{"formula": "ordered Al0.5Ga0.5OCl", "sg": "Pmm2", "xc": "DFT (LDA)", "calculated minimum direct band gap [eV]": 4.335}
{"formula": "zinc-blende BeS", "sg": "F-43m", "case": "-1% biaxial strain in the (111) plane", "xc": "DD-RSH-CAM", "calculated minimum direct band gap [eV]": 7.226}
{"formula": "rubidium dibromoiodide", "sg": "P6_3/mmc", "xc": "DFT-HSE06", "calculated minimum direct band gap [eV]": 3.106}
{"formula": "ordered Rb0.5Li0.5Br", "sg": "Immm", "case": "at 1.5 GPa", "xc": "DD-RSH-CAM", "calculated minimum direct band gap [eV]": 7.394}
{"formula": "SrSi2-type barium disilicide", "case": "+1.5% uniaxial strain along [001], other dimensions held", "xc": "GW (G0W0@r2SCAN)", "remark": "doubtful", "calculated minimum direct band gap [eV]": 0.338, "measured": "BaSi2 (Pnma): smallest direct gap = 1.39 eV (film, 500 nm, 295 K, direct absorption edge from photocurrent spectrum)"}
{"formula": "ordered In0.75Al0.25P", "sg": "R3m", "xc": "DFT-HSE06", "calculated minimum direct band gap [eV]": 1.911, "measured": "In0.75Al0.25P (alloy, P63mc): band gap = 2.05 eV (nanostructure, 300 K, cathodoluminescence)"}
{"formula": "Au3AlGa2O6", "sg": "C2/m", "case": "on the lattice of Ag3AlGa2O6", "xc": "DFT-HSE06", "calculated minimum direct band gap [eV]": 1.634}
{"formula": "CuAgGa2Se2Te2", "sg": "P1", "xc": "HISS", "calculated minimum direct band gap [eV]": 1.741, "hole effective mass (harmonic mean over directions) [m₀]": 0.281}